Simulation summary

Within PBEsol, Cd₆STe₅ (No. 156) is found to have a volume of 32.6 Å³ per atom.

Within rev-vdW-DF2, SnSi4C3Ge2 (Imm2) (-1% biaxial strain in the (100) plane) is found to have a volume of 15.9 Å³ per atom.

intermetallic Hf₃RhNi₂Al₃ (No. 189) was studied in r2SCAN+rVV10, where its volume equals 15.9 Å³ per atom.

Within LDA, NaBrF2 (R-3m) (at 15 GPa) is found to have a volume of 13.3 Å³ per atom.

SrSi2-type BaSi₂ (biaxially strained by -1.2% in the (001) plane) was studied in r2SCAN, where its volume equals 25.1 Å³ per atom. In experiments on unstrained BaSi2 (P-3m1), the volume is 25.20 Å³/atom (diffraction).

Ca2AuGaSe4 (I-42m) was studied in PBEsol, where its volume equals 29.0 Å³ per atom.

WTe₂F (No. 166) was studied in PBEsol, where its volume equals 22.3 Å³ per atom.

chalcopyrite CuAlSe2 (I-42d) (-0.5% uniaxial strain along [001]) was studied in SCAN, where its volume equals 21.4 Å³ per atom. Experimentally, unstrained CuAlSe2 (I-42d) has a volume of 21.54 Å³/atom (diffraction).

Within PBEsol, Ge2BiSbS6 (Cm) is found to have a volume of 21.4 Å³ per atom.

Ga₄Al₂PSb₅ (No. 156) was studied in r2SCAN, where its volume equals 27.5 Å³ per atom.

Within SCAN, B1 MgS is found to have a volume of 17.6 Å³ per atom. In the lab, it shows a volume of 17.61 Å³/atom (diffraction).

intermetallic BaIrRh₂In₄ (No. 166) (biaxially strained by +4.5% in the (112̄0) plane) was studied in r2SCAN, where its volume equals 24.0 Å³ per atom.

Pb₃H₄Br₂ (No. 164) was studied in LDA, where its volume equals 19.9 Å³ per atom.

W (-0.5% [110] uniaxial strain) was studied in LDA, where its volume equals 15.4 Å³ per atom. Measurements on unstrained W (Im-3m) find a volume of 15.85 Å³/atom (diffraction).

CaGe₂S₃ (No. 139) was studied in HSE06, where its volume equals 21.0 Å³ per atom.

mawsonite (Cu₆Fe₂SnS₈) was studied in r2SCAN (remark: not the ground state), where its volume equals 18.0 Å³ per atom. Experiment gives Cu6Fe2SnS8 (P-4m2) a volume of 18.22 Å³/atom (diffraction).

C₃Si (No. 51) (biaxially strained by +1.5% in the (001) plane) was studied in Tersoff (force field) (remark: doubtful: it relaxed to a cell whose proportions differ from the given one's by over 8%), where its volume equals 8.9 Å³ per atom.

the cadmium molybdenum fluoride CdMoF₆ (No. 148) was studied in PBEsol, where its volume equals 14.9 Å³ per atom.

CdZn3S4 (I-42m) was studied in PET-MAD-S 1.6+D3(BJ) (machine-learned potential), where its volume equals 20.6 Å³ per atom.

Within PBEsol, elpasolite Cs₂NaSmCl₆ is found to have a volume of 31.0 Å³ per atom.

MgFeRh4Al2 (P4/mmm) was studied in r2SCAN, where its volume equals 13.5 Å³ per atom.

Sc₆SeTe₈ (No. 156) was studied in rev-vdW-DF2, where its volume equals 28.9 Å³ per atom.

Ga4PAsSb2 (Amm2) (at 1.5 GPa) was studied in LDA, where its volume equals 23.8 Å³ per atom.

Y4CNS2 (P2/m) (+1.6% biaxial strain in the (001) plane) was studied in PBEsol, where its volume equals 18.1 Å³ per atom.